- NaInO2 (R-3m), (10-14) slab: DFT (r2SCAN) ionization energy 5.3 eV
- Sc4Zr2C5 (C2/m): hybrid DFT (HSE06) theoretical energy gap 0.0 eV
- AgZn7Al7GeP8S8 (R3m): DFT (r2SCAN) ε∞ (r2SCAN) 6.70
- ErPt4In (F-43m): DFT (r2SCAN) contribution of {100} to the surface area of the equilibrium crystal shape (ECS) 22 %
- Y2RuRh (Fm-3m), (110) surface: RPBE (remark: on (110), next to Ru and Y) dissociative chemisorption energy of CH4 with fragments on neighbouring sites at the RPBE level -0.72 eV
- C-type Lu2Si2O7, neutral oxygen monovacancy (V_O), O-rich conditions: DFT (r2SCAN) ΔEf 6.0 eV
- KNb3Cl8 (P3m1): r2SCAN+rVV10 net magnetization 0.0 μB per atom
- YHf2WRe5 (Cmcm), (112) slab: DFT (r2SCAN) surface formation energy 2.9 J/m2
- As23Te2S24Br23 (P1): HSE06+D3 formation energy from the elements -0.3 eV per atom
- Ba2ZrSe4 (P42/ncm): DFT (r2SCAN) V/N 32 Å^3/atom
- Zr3Ge2O10 (I41/a): hybrid DFT (HSE06) theoretical energy gap 5.7 eV
- Ba3Be2Si2 (R-3m): rev-vdW-DF2 formation energy from the elements -0.2 eV per atom
- TlZnScSe3 (R3m), elements: metals: DFT (r2SCAN) minimum swap energy ΔE_swap over pairs of unlike atoms 1.46 eV
- Mn3Ge (P42/n): DFT (r2SCAN) calculated density 6.63 g/cm3, signed distance to the hull of all other phases (positive above) 34 meV per atom, atomisation energy per atom 3.51 eV per atom, total DOS at the Fermi energy 0.58 per eV per atom
- Na4Pd7Ga6 (Im-3m), (100) surface: DFT (r2SCAN) surface formation energy 0.9 J/m2
- Cu3In5Sb2S6 (I-43m), (100) slab: DFT (r2SCAN) surface formation energy 0.7 J/m2
- NaSc7Ta4WC9F6 (P1): DFT (r2SCAN) net magnetization 0.0 μB per atom
- CuV2O6 (C2/c): r2SCAN+U theoretical direct band gap 1.47 eV
- HfAl2P2Se2 (P-3m1): DFT (r2SCAN) bulk elastic modulus 30 GPa
- Fe2Pd5 (C2/c), (51-1) surface: DFT (r2SCAN) surface formation energy 1.7 J/m2
- Li7MgBi (P3m1): r2SCAN+rVV10 V/N 19 Å^3/atom
- La2MnHfO6 (P21/c): r2SCAN+U calculated density 7.37 g/cm3, signed distance to the hull of all other phases (positive above) -2 meV per atom
- Y12AuNb3O28 (P2), (101) slab: DFT (r2SCAN) surface formation energy 1.0 J/m2
- PdIn (C2/m): DFT (r2SCAN) formation energy from the elements -0.6 eV per atom [experimental value: PdIn (Pm-3m): formation enthalpy = -122.8 kJ/mol (powder, 320 K, liquid-tin solution calorimetry)]
- GaAlSeS (R3m): the study of doping limits (r2SCAN+rVV10, against HSE06's band edges) p-type doping limit relative to the valence band maximum -0.19 eV, n-type doping limit below the conduction band minimum -0.09 eV, larger of the doping-limit offsets EC − E_lim(n) and E_lim(p) − EV -0.09 eV
- chalcopyrite ZnGeN2: DFT (r2SCAN) calculated density 6.09 g/cm3, signed distance to the hull of all other phases (positive above) 6 meV per atom, atomisation energy per atom 4.06 eV per atom
- K2Th2O5 (C2/m): DFT (PBEsol) V/N 20 Å^3/atom
- RbBa4Nb13O22 (I4mm): DFT (r2SCAN) calculated density 6.63 g/cm3, signed distance to the hull of all other phases (positive above) 27 meV per atom, atomisation energy per atom 6.56 eV per atom, total DOS at the Fermi energy 0.22 per eV per atom
- B4Se3S3 (P-62c): optB86b-vdW net magnetization 0.0 μB per atom
- WRu2Os (Cmcm), (221) slab: DFT (r2SCAN) WF 4.9 eV
- Na2LiBa4AgTe4F4 (P-4m2), (210) slab: r2SCAN+rVV10 surface formation energy 0.6 J/m2
- PbHg5Cd12Se6S12 (Cm): r2SCAN+rVV10 elastic shear modulus 12 GPa, modulus of elasticity in tension 32 GPa